Calculated properties

Hf2CO in I41/amd was studied in TM, where its volume equals 12 Å^3/atom.
Within DFT-PBEsol, Zr2InC in No. 160 is found to have a volume of 18 Å^3/atom.
Within DFT-HSE06, LiFeI4 in No. 82 is found to have a net magnetization of 0.0 Bohr magnetons per atom.
GaB2AlN3As in No. 6 was studied in SCAN (remark: doubtful: the gap is so narrow that the bands may be inverted), where its m_e* equals 0.28 m_0.
Within MACE-MPA-0 (machine-learned potential), HfTi3Si2 in P-3m1 (remark: without LO-TO splitting) is found to have a maximum zone-center phonon frequency (no LO-TO splitting) of 351 cm^-1.
Within DFT-r2SCAN, SiSn in No. 199 (remark: doubtful) is found to have a room-temperature resistivity of 404 μΩ-cm.
Within DFT-PBEsol, In2Al2PBi3 in No. 160 is found to have a bulk elastic modulus of 44 GPa.
Ag2CdPbS2Se2 in Fmm2 (+3.6% shear strain between [100] and [010]) was studied in MACE-MPA-0 (machine-learned potential), where its softest optical mode frequency at q = 0 (negative if unstable) equals 32.78 cm^-1.
LaFeGa5 in P4/mmm was studied in DFT (LDA) (remark: not the ground state; doubtful), where its volume equals 18 Å^3/atom.
Within DFT-HSE06, LaInCu2O4 in No. 164 is found to have a calculated energy gap of 1.6 eV.
Within DFT-HSE06, CsRbSrCaAs2 in No. 25 is found to have a calculated energy gap of 1.7 eV.
Ag4In in No. 87 was studied in DFT-HSE06, where its volume equals 19 Å^3/atom.
HfNb3V2N6 in No. 156 was studied in DFT-PBEsol, where its softest optical mode frequency at q = 0 (negative if unstable) equals 76.71 cm^-1, its basal-plane ρ_e-ph at 300 K equals 23.32 μΩ-cm, its c-axis resistivity due to electron-phonon scattering at 300 K equals 60.77 μΩ-cm, its electron-phonon mass enhancement parameter λ equals 0.251 and its electronic mean free path at T = 300 K equals 7.489 nm.
Within DFT-r2SCAN, FePdCu2 in No. 99 (uniaxially strained by +1% along [100]) is found to have a lattice parameter c of 6.988 Å, a crystallographic density D_x of 9.495 g cm⁻³, a mean NN distance of 2.544 Å, a min. Fe–1NN distance of 2.560 Å, a distance from Fe to its farthest first-shell neighbor of 2.703 Å and a mean ε_trans of -0.374 %.
Within r2SCAN+D4, Ga2Al4P3As3 in P3m1 is found to have a m_e* of 0.30 m_0.
BaNbP2O8 in No. 12 (uniaxial ε_[100] = +2.25%, ε_⊥ = 0) was studied in r2SCAN+rVV10, where its E_strain equals 1.581 meV per atom and its uniaxial stress σ (positive in tension) equals 1.599 GPa.
defect stannite ZnGa2Se4 was studied in r2SCAN+D3(BJ)-ATM, where its E_f equals -0.8 eV/atom.
tetragonal rutile VO2 was studied in HSE12s, where its largest local magnetic moment (spin contribution) equals 0.887 μ_B.
ZnPbP2 in I-42d was studied in PBEsol on HSE06 bands + SOC, where its electron mobility (directional average, 300 K) equals 15750 cm² V⁻¹ s⁻¹, its basal-plane component of the electron mobility tensor at 300 K equals 17300 cm² V⁻¹ s⁻¹, its μ_e,∥c (300 K) equals 12650 cm² V⁻¹ s⁻¹, its hole mobility μ_h at 300 K (averaged over directions) equals 356.8 cm² V⁻¹ s⁻¹, its hole mobility within the (001) plane at 300 K equals 389.3 cm² V⁻¹ s⁻¹ and its hole mobility μ_h along [001] at 300 K equals 291.6 cm² V⁻¹ s⁻¹.
Mg2Ga in No. 189 was studied in vdW-DF2, where its volume equals 21 Å^3/atom. Experiment gives Mg2Ga (P-62c) a volume of 20.15 Å³/atom (diffraction).
Al4BAs5 in R3m was studied in DFT-r2SCAN, where its calculated energy gap equals 0.6 eV.
B3P2Sb in No. 115 was studied in WC, where its calculated minimum direct band gap equals 0.249 eV.
SbTe5 in No. 10 was studied in DFT-r2SCAN, where its electronic density of states near the Fermi level (within about 0.2 eV) equals 0.430 states/eV per atom.
Li2O in Fm-3m (-3% biaxial strain in the (110) plane) was studied in DFT-r2SCAN, where its E_strain equals 11.29 meV per atom and its average in-plane normal stress (+ tensile, − compressive) equals -7.428 GPa.